Calculations on cubic BN (at 4 GPa) with B3PW91 yield a computed energy gap of 6.3 eV. As measured, BN (zinc blende, F-43m) at ambient pressure has a band gap of 6.2 eV (soft x-ray emission spectroscopy).
With PBE, we obtain for the sodium indium selenide NaInSe2 (space group R-3m, no. 166) (at 1 GPa) a computed energy gap of 1.1 eV.